{"formula": "RuMn3Sc2Si4", "sg": "No. 21", "xc": "PBEsol+DMFT", "calculated VBM–CBM gap [eV]": 0.00}
{"formula": "KSeBiS", "sg": "Cm", "xc": "evGW0@r2SCAN", "calculated VBM–CBM gap [eV]": 1.63}
{"formula": "SnRhZrLi", "sg": "No. 216", "xc": "TPSSh", "calculated VBM–CBM gap [eV]": 1.76}
{"formula": "ordered Cd0.5Mg0.5S0.75Te0.25", "sg": "No. 160", "xc": "B3PW91", "calculated VBM–CBM gap [eV]": 1.52}
{"formula": "InAl4SbAs4", "sg": "R3m", "case": "-0.5% biaxial strain in the (11-20) plane", "xc": "GGA-PBEsol", "calculated VBM–CBM gap [eV]": 0.55}
{"formula": "CuAcSeO6", "sg": "No. 149", "case": "on the lattice of AcCuTeO6", "xc": "r2SCANh", "calculated VBM–CBM gap [eV]": 1.96}
{"formula": "Ni2FeTe4", "sg": "No. 12", "case": "at 5 GPa", "xc": "N12", "calculated VBM–CBM gap [eV]": 0.00}
{"formula": "Zr2N", "sg": "R-3m", "xc": "HSE", "calculated VBM–CBM gap [eV]": 0.00}
{"formula": "MgGeO3", "sg": "No. 11", "xc": "LDA", "calculated VBM–CBM gap [eV]": 3.26, "observed": "MgGeO3 (Pbca): optical gap 5.68 eV (polycrystal, 295 K, diffuse reflectance)"}
{"formula": "ZrS2", "sg": "Pbca", "xc": "GW (G0W0@r2SCAN)", "calculated VBM–CBM gap [eV]": 1.84, "observed": "ZrS2 (1T octahedral layered, P-3m1): band gap 1.68 eV"}
{"formula": "IF3", "sg": "Cmc21", "xc": "HSE06+D3(BJ)", "calculated VBM–CBM gap [eV]": 3.62}
{"formula": "ordered VCoSi0.25Ge0.75", "sg": "No. 215", "case": "at 4 GPa", "xc": "evGW0@PBEsol", "calculated VBM–CBM gap [eV]": 1.00}